DFT results

Crystal & Symmetry & Case & Functional & Remark & Result & experiment \\
\hline
sodium octafluoroprotactinate(V) & I4/mmm & Cd_Na defect (site 1 of 2), 1 in every 6 substituted & r2SCAN+D3(BJ)-ATM & doubtful: it includes the strain energy of another functional's geometry & energy of substitution 2.8 eV & - \\
beta-BaFe2S4 & I4/m & neutral Ba vacancy, 28-atom cell & SCAN & - & total magnetic moment per cell 0.003 Bohr magnetons; highest spin moment of any atom 2.940 Bohr magnetons & - \\
YSc2N3 & P-3m1 & N_i[0] defect, supercell size: 24 atoms & PBE & - & electronic density of states near the Fermi level (within about 0.4 eV) 0.138 states/eV per atom & - \\
Si2CGe & R3m & C_Ge[0] defect, (0001) biaxial strain ε = +0.5% (indexed on the ordered crystal's axes), 28 atoms per cell, elemental reference states & SCAN & doubtful: it includes the strain energy of another functional's geometry & E_f -0.8 eV & - \\
Zr2GeSi3N8 & Pm & - & PBEsol & - & formation energy from the elements -1.0 eV atom⁻¹ & - \\
WMoSe4 & Pmmn & ultrathin sheet, 5-layer & PBE+D3(BJ) & - & ionization energy 4.9 eV & - \\
Ga & Cmce & (010) surface, 11.5 Å film & r2SCAN+D3(BJ) & doubtful: it includes the strain energy of another functional's geometry & specific surface energy 1.3 J/m² & Ga (Cmce): mean surface energy 0.767 J/m² (283 to 293 K) \\
Pb2SnSeTe2 & P-3m1 & (10-10) surface, 11.8 Å film & PBE & - & EA 4.0 eV & - \\
Ge4TeSe3 & R3m & - & LDA & - & B_0 50 GPa & Ge4TeSe3 (alloy, P63mc): bulk modulus 20 GPa (synchrotron powder XRD in a diamond anvil cell) \\
Mg2PCl & P3m1 & (11-20) slab, t_film = 11.9 Å & TPSS & - & EA 3.2 eV & - \\
H2Zn4AsPO10 & P1 & - & r2SCAN & doubtful: it includes the strain energy of another functional's geometry & E_mix (ref. HZn2PO5 and HZn2AsO5, both P-1) 2.028 meV/atom & - \\
CoPdGe2 & P21 & (0 0 1) slab, t_film = 4.9 Å & PBEsol & - & electronic density of states near the Fermi level (within about 0.2 eV) 0.707 states/eV per atom & - \\
strontium chloride & - & thin (010)-oriented layer, t ≈ 13 Å, outermost Cl atoms replaced with I & PBE & - & calculated band gap 3.7 eV & - \\
WIrO4 & Cmmm & (1 0 0) slab, t_film = 13.1 Å & PBE & doubtful: it includes the strain energy of another functional's geometry & specific surface energy 1.6 J/m² & - \\
ZrTi3Si8 & Amm2 & Ti_Si[0] defect (next to 4 Si, 2 Ti and 2 Zr), 36-atom cell, μ_i = μ_i(pure element) & PET-OMat-S (machine-learned potential) & - & E_f 0.9 eV & - \\
ZrNiSi2 & Pmn21 & (0 1 0) slab, t_film = 11.3 Å & LDA & - & specific surface energy 2.4 J/m² & - \\
GeSi5N8 & R-3m & In_Ge defect, 1 in every 4 substituted & LDA & doubtful & total magnetic moment per cell 0.000 Bohr magnetons; highest spin moment of any atom 0.000 Bohr magnetons & - \\
Ti4NbN5 & Immm & (0 0 1) slab, t_film = 22.6 Å & PET-OMAD-S (machine-learned potential) & - & specific surface energy 2.9 J/m² & - \\
Tl4SeS3 & Fmm2 & - & HSE06 & - & calculated band gap 1.1 eV & - \\
HfSSe & P-6m2 & Cl_Se defect, 1 in every 8 substituted & r2SCAN+D3(BJ) & doubtful & electronic density of states near the Fermi level (within about 0.4 eV) 0.226 states/eV per atom & - \\
HfTi4N5 & R-3m & H_i[0] defect, supercell size: 40 atoms & r2SCAN & - & max. displacement of host atoms 0.155 angstrom & - \\
chalcopyrite CuGaS2 & I-42d & (110) surface, 5.6 Å film & r2SCAN & - & ionization energy 5.7 eV & - \\
SnPtS2Se2 & Pm & sheet, 1 layer & PBE+D3(BJ) & doubtful & ionization energy 5.4 eV & - \\
wurtzite CdS & P63mc & (11-20) surface, 10.3 Å film & r2SCAN+rVV10 & - & ionization energy 6.3 eV & CdS (P63mc): ionisation energy 7.21 eV \\
1T'-molybdenum ditelluride & - & ultrathin sheet, 1L & PBE+D3(BJ) & - & mean nearest-neighbour (NN) spacing 2.724 angstrom; thickness between the outermost atoms 4.126 angstrom; length of lattice vector a 3.360 angstrom; unit-cell parameter b 6.348 angstrom & - \\
TaWS3Te & P3m1 & Al substituting for W, 1 in 4 & PET-OMat-S (machine-learned potential) & doubtful: it includes the strain energy of another functional's geometry & energy of substitution 1.4 eV & - \\
Pd5AlI2 & I4/mmm & sheet, 1 layer & PBE+D3(BJ) & - & mean nearest-neighbour (NN) spacing 2.698 angstrom; thickness between the outermost atoms 7.316 angstrom; length of lattice vector a 4.016 angstrom & - \\
GeBi2Te4 & R3m & - & rev-vdW-DF2 & - & length of lattice vector a 4.354 angstrom; c 41.66 angstrom; D_calc 7.290 g/cm^3; mean nearest-neighbour (NN) spacing 3.041 angstrom; average spacing between neighboring layers 13.89 angstrom & GeBi2Te4 (hexagonal, R-3m): density 7.54 g/cm³ (experimental density) \\
Ge3C & P2/m & P_C defect, with 25% phosphorus & WC & - & electronic density of states near the Fermi level (within about 0.4 eV) 0.225 states/eV per atom & - \\
indium(I) iodide & Cmcm & - & r2SCAN & - & length of lattice vector a 4.880 angstrom; unit-cell parameter b 12.89 angstrom; c 4.817 angstrom; D_calc 5.300 g/cm^3; mean nearest-neighbour (NN) spacing 3.223 angstrom; shortest interatomic distance d_min 3.223 angstrom & a = 4.75, b = 12.76, c = 4.91 Å (diffraction, on the paper's own axes), density 5310 kg/m³ \\
wurtzite aluminum phosphide & - & (10-10) slab, t_film = 6.7 Å & HSE06@PBE & - & ionization energy 6.2 eV & - \\
W2S3O3 & Fmmm & - & PBEsol & - & formation energy from the elements -1.0 eV atom⁻¹ & - \\